DFT results

[r²SCAN] VMoWSi3C6 (P3m1), 1 + 1 superlattice: mean atomic volume = 11.4 Å³ per atom
[PET-OMat-S (machine-learned potential)] NiCoSi₂ (Pmm2), periodic 1/1 multilayer: mean atomic volume = 11.4 Å³ per atom
[MACE-MPA-0 (machine-learned potential)] In₂Cu₂PtPdZr₂ (Pmmm), periodic 2/2 multilayer: mean atomic volume = 17.7 Å³ per atom
[MACE-MPA-0 (machine-learned potential)] Eu2Zn4Si3Ge (Amm2): mean atomic volume = 18.8 Å³ per atom
[HSE06] In₂Al₂CuNiCo₂ (Pmm2), periodic 1/1 multilayer (remark: doubtful): mean atomic volume = 14.2 Å³ per atom
[rSCAN] bcc tantalum: mean atomic volume = 18.1 Å³ per atom; vs experimental value: volume 18.06 Å³/atom (diffraction)
[PET-OMat-S (machine-learned potential)] Al₂ZnLaGe (I4mm): mean atomic volume = 20.2 Å³ per atom
[HSE06] rutile-type zirconia: mean atomic volume = 12.8 Å³ per atom; vs experimental value: ZrO2 (P21/c): volume 11.88 Å³/atom (diffraction)
[r²SCAN+D3(BJ)] MoReS₂SeTe (P3m1), periodic 1/1 multilayer: mean atomic volume = 19.8 Å³ per atom
[PET-MAD-S 1.6 (machine-learned potential)] YTaIr2Sb2 (Pmn21): mean atomic volume = 21.6 Å³ per atom
[PBEsol] PtIn2 (Fm-3m): mean atomic volume = 21.6 Å³ per atom; vs experimental value: volume 21.37 Å³/atom (diffraction)
[MACE-MPA-0 (machine-learned potential)] Li2TaNbO4 (P-6m2), 1 + 1 superlattice: mean atomic volume = 10.0 Å³ per atom
[MS-PBEl] CoTi (Pm3̄m): mean atomic volume = 13.4 Å³ per atom
[PET-OMat-S (machine-learned potential)] Rh₂IrCoMo₂Ta₂ (Pmmm), periodic 2/2 multilayer: mean atomic volume = 15.0 Å³ per atom
[r²SCAN] CuSrGe₂ (Cmcm): mean atomic volume = 20.7 Å³ per atom
[PET-OMat-S (machine-learned potential)] ZrHfN₂ (P6₃/mmc): mean atomic volume = 12.0 Å³ per atom
[PBEsol] Pb₂MgCaP₄ (I4̄), periodic 1/1 multilayer: mean atomic volume = 28.3 Å³ per atom
[r²SCAN] gadolinium indate (P3̄m1), periodic 2/2 multilayer: mean atomic volume = 13.2 Å³ per atom; vs experimental value: GdInO3 (P63cm): volume 14.27 Å³/atom (273 K, diffraction)
[vdW-DF3-opt2] Zr₂CN (P4/mmm), periodic 1/1 multilayer: mean atomic volume = 12.4 Å³ per atom
[r²SCAN] CuZrGeP (P4/nmm): mean atomic volume = 15.7 Å³ per atom
[HSEsol] SnZnHf₄ (P4/mmm), periodic 1/1 multilayer: mean atomic volume = 20.6 Å³ per atom
[PBEsol] CdRu₂Y₃ (P4/mmm): mean atomic volume = 21.0 Å³ per atom
[HSE06] SnS2 (I-42d): mean atomic volume = 29.7 Å³ per atom
[LDA] Al2SbAs (Cmmm), 1 + 1 superlattice: mean atomic volume = 26.9 Å³ per atom
[PBEsol] SnPbCdZnK₂Rb₂ (Cm), periodic 1/1 multilayer: mean atomic volume = 37.9 Å³ per atom
[PBEsol] Co2Ni2In2BiSb (Pm), 2 + 2 superlattice: mean atomic volume = 17.1 Å³ per atom
[MACE-MPA-0 (machine-learned potential)] PdPtMo (Imm2): mean atomic volume = 15.3 Å³ per atom
[r²SCAN] SnIr₂Ge (P3̄m1), periodic 2/2 multilayer: mean atomic volume = 17.9 Å³ per atom
[PBEsol] RhMn₃Ti₂Zr₂ (P4mm), periodic 2/2 multilayer: mean atomic volume = 14.5 Å³ per atom
[r²SCAN] InMn₃Cr₂ (P4/mmm): mean atomic volume = 12.3 Å³ per atom
[r²SCAN] CdAuY (P4/mmm): mean atomic volume = 22.3 Å³ per atom
[r²SCAN+rVV10] Ni₃CoS₄ (P4̄3m): mean atomic volume = 16.1 Å³ per atom